Simulation summary

r2SCAN gives AsBaPPd₃ (Cmcm) a formation energy of -0.7 eV/atom.
r2SCAN+rVV10 predicts that C₁₈H₁₄N₂O₃S (P1̄) has a formation energy of -0.1 eV/atom.
r2SCAN gives MgNiCuGa (F-43m) a formation energy of -0.2 eV/atom.
r2SCAN predicts that CoSi₃Y₂ (Fmmm) has a formation energy of -0.8 eV/atom.
r2SCAN+U predicts that Ag₃LiMn₂O₆ (C2/m) has a formation energy of -1.4 eV/atom.
r2SCAN gives CaIn₂Mg₄ (P4₂/mnm) a formation energy of -0.2 eV/atom.
r2SCAN predicts that Na3In3TcO8 (R-3m) has a formation energy of -1.8 eV/atom.
r2SCAN predicts that InLa₂Pd (P4/mmm) has a formation energy of -0.7 eV/atom.
r2SCAN gives B2 SbSc a formation energy of -0.7 eV/atom. In experiments on SbSc (Fm-3m), the formation enthalpy is -224 kJ/mol (298 K, direct synthesis calorimetry).
r2SCAN predicts that Cr2PtN (Pmmn) has a formation energy of -0.5 eV/atom.
r2SCAN gives ordered ScIn₀.₈Al₀.₂ (P4/mmm) a formation energy of -0.5 eV/atom.
r2SCAN gives Al₄CaIr (Pmma) a formation energy of -0.7 eV/atom.
r2SCAN+rVV10 gives ordered YTe₀.₅S₀.₅ (R3̄m) a formation energy of -1.9 eV/atom.
r2SCAN predicts that LaY3Sc4O12 (Pm) has a formation energy of -3.8 eV/atom.
r2SCAN predicts that Pd₃Si₂Y (C2/m) has a formation energy of -0.9 eV/atom.
r2SCAN predicts that Na3LaPu2S6 (C2/m) has a formation energy of -2.0 eV/atom.
r2SCAN+U+rVV10 predicts that Cl₈Cu₂RbSn (P1̄) has a formation energy of -1.2 eV/atom.
r2SCAN gives Ag₃Al (Pmmn) a formation energy of 0.0 eV/atom.
r2SCAN+rVV10 predicts that Bi₆Ca₅In₂ (Pbam) has a formation energy of -0.8 eV/atom.
r2SCAN predicts that Ba₃GaPd₃ (C2/m) has a formation energy of -0.6 eV/atom.
r2SCAN gives SrLaNi2P2 (P-3m1) a formation energy of -1.1 eV/atom.
r2SCAN predicts that ordered Ag₇In₀.₅Ga₀.₅ (Amm2) has a formation energy of 0.0 eV/atom.
r2SCAN predicts that Li2BeSiS4 (I-4) has a formation energy of -1.2 eV/atom.
r2SCAN predicts that AcCuOS (P4/nmm) has a formation energy of -2.2 eV/atom.
r2SCAN+U+rVV10 gives Ag₂Cl₆HgMn (R3) a formation energy of -0.9 eV/atom.
r2SCAN+rVV10 predicts that MgCl₂·4H₂O (Pbcn) has a formation energy of -1.4 eV/atom. In the lab, MgCl2·4H2O (Pbcn) shows a formation enthalpy of -1899 kJ/mol for MgH8(ClO2)2 (298.15 K, solution calorimetry).
r2SCAN+rVV10 predicts that Ba3NbP4 (Pnma) has a formation energy of -1.2 eV/atom.
r2SCAN gives AsRuV (Pnma) a formation energy of -0.4 eV/atom.
r2SCAN gives AgBa₃O₈Si₂ (C2/m) a formation energy of -2.7 eV/atom.
r2SCAN+rVV10 gives AlAs₃Sr₃ (Pnma) a formation energy of -1.3 eV/atom.
r2SCAN gives AcLiN₃V (Cmcm) a formation energy of -1.2 eV/atom.
r2SCAN predicts that Nb₁₂Sn₃Te (Pmmm) has a formation energy of -0.2 eV/atom.